First-principles data

- GaSH (P1): PET-OMat-S+D3(BJ) (machine-learned potential) volume 18.4 Å³/atom
- NbHfCN (I$\bar{4}$m2): HSE volume 11.4 Å³/atom
- Co$_2$AlGe$_2$ (P$\bar{3}$m1), (0001) biaxial strain, ε = +1%: PET-OMat-S (machine-learned potential) volume 13.9 Å³/atom
- ordered Zn$_{0.25}$Cd$_{0.75}$O (Pmmm): HSE volume 12.3 Å³/atom
- rock-salt CdO: HSE06+D3(BJ) volume 12.6 Å³/atom; vs lab value: volume = 12.95 Å³/atom (diffraction)
- zinc-blende ZnS (F$\bar{4}$3m), [001] axis strained uniaxially by -2%: PET-MAD-S 1.6 (machine-learned potential) volume 19.5 Å³/atom; vs lab value: unstrained ZnS (F-43m): volume = 19.78 Å³/atom (diffraction)
- Cs$_2$SrMgBi$_2$ (P$\bar{4}$m2): HSE volume 44.4 Å³/atom
- LuTaO$_4$ (P2/c): PET-MAD-S 1.6 (machine-learned potential) volume 11.8 Å³/atom; vs lab value: volume = 11.92 Å³/atom (diffraction)
- TiMo$_2$Co (Imm2): MACE-MPA-0 (machine-learned potential) volume 14.6 Å³/atom
- CsNa$_2$YCl$_6$ (R3): DFT-LDA volume 26.8 Å³/atom
- MgSnBr6 (R-3): PET-MAD-S 1.6 (machine-learned potential) volume 28.7 Å³/atom
- ordered IrIn$_{0.5}$Ga$_{0.5}$ (P4/mmm): optB86b-vdW volume 15.5 Å³/atom
- Hf$_2$SnPtSe$_8$ (P3m1): rVV10 volume 25.2 Å³/atom
- TaWTi2C4 (P3m1): PET-OMat-S (machine-learned potential) volume 10.9 Å³/atom
- Zn2GaPN4 (I-4): r²SCAN volume 10.6 Å³/atom
- B19 TiAu, (100) biaxial strain, ε = -2%: PET-OMat-S (machine-learned potential) volume 16.7 Å³/atom; vs lab value: unstrained TiAu (Pm-3m): volume = 17.23 Å³/atom (diffraction)
- Ge$_7$C (Amm2), (001) biaxial strain, ε = +0.8%: GFN1-xTB (tight binding) volume 21.6 Å³/atom
- In2B3P4As (R3m): HSE volume 16.5 Å³/atom
- CaAuAs (P63mc): PET-OMAD-S (machine-learned potential) volume 21.8 Å³/atom
- LiKAl$_2$S$_4$ (I$\bar{4}$): r²SCAN volume 22.6 Å³/atom
- InTi$_5$ (P$\bar{6}$m2), under 10 GPa: OFR2 volume 16.5 Å³/atom
- TaNbInC (P$\bar{3}$m1): GGA-PBEsol volume 15.4 Å³/atom
- Cs$_2$N$_3$I (P4/mbm): TPSSh volume 31.9 Å³/atom
- Ta3TiW2C3 (P3m1): r²SCAN volume 13.2 Å³/atom